First-principles data

At the GGA-PBEsol level, AgNbS3 [#161] (+1.2% axial strain in the [1-100] direction) shows an energy relative to the unstrained cell of 0.388 meV/atom and a uniaxial stress, positive in tension of 0.686 GPa. According to GGA-PBEsol, CrHfN2 [#187] (remark: doubtful) has a formation energy of -0.9 eV/atom. At the SCAN level, stannite-type CZTSe (remark: doubtful: it includes the strain energy of another functional's geometry) shows a formation energy of -0.4 eV/atom. In the lab, Cu2ZnSnSe4 (I-4) shows a formation enthalpy of -392 kJ/mol (calorimetry of direct synthesis from the elements). At the GGA-PBEsol level, α-chromia (-0.75% axial strain in the [0001] direction) shows a largest spin moment on one atom of 2.526 μB, an energy relative to the unstrained cell of 0.337 meV/atom and a uniaxial stress, positive in tension of -1.403 GPa. In experiments on unstrained Cr2O3 (R-3c), the ordered moment is 2.8 μB (for Cr, 4.2 K). At the GGA-PBE level, a two-dimensional (2D) nanosheet of manganese(III) chloride shows a mean distance to the nearest neighbour of 2.318 Å, a height between the outermost atoms of 2.665 Å, a lattice constant a of 6.202 Å and a mean distance from the Mn site to its 6 nearest neighbours of 2.393 Å. At the GGA-PBEsol level, wurtzite AlSb [P63mc] (-1% biaxial strain in the (11-20) plane) shows a lattice constant a of 4.324 Å, a lattice constant c of 7.089 Å, a density of 4.267 g/cm³, a mean distance to the nearest neighbour of 2.653 Å, a shortest distance from Sb to its first shell of neighbours of 2.653 Å and a longest distance from Sb to its first shell of neighbours of 2.661 Å. In the lab, unstrained AlSb (F-43m) shows a density of 4.218 g/cm³ (298 K). At the AM05 level, Ge2NiRu [#4] shows a density of states at the Fermi level of 0.148 states/eV per atom. At the optB86b-vdW level, a two-dimensional (2D) nanosheet of germanium selenide (+4.8% uniaxial strain along the shortest lattice vector) (remark: doubtful: the k-points may have missed a band edge, or a crossing of bands) shows an ionization energy of 4.8 eV. According to GGA-PBE, AgCu2Sb [#156] (+1.5% axial strain in the [11-20] direction) has a lattice constant a of 4.346 Å, a lattice constant c of 12.82 Å, a density of 8.391 g/cm³, a mean distance to the nearest neighbour of 2.627 Å, a shortest distance from Ag to its first shell of neighbours of 2.549 Å and a longest distance from Ag to its first shell of neighbours of 3.263 Å. According to GGA-PBEsol, FeKTe2 [#15] ((010) plane strained biaxially by -1.5%) has a net magnetic moment of 0.0 μB/atom. According to SevenNet-0 (machine-learned potential), Co3NiC2 [Pm] (+1.2% biaxial strain in the (001) plane) has a volume of 9 Å³/atom. At the HSE06 hybrid DFT level, zirconium tetraiodide [#13] (-2.4% axial strain in the [100] direction) shows a calculated smallest direct gap of 2.607 eV.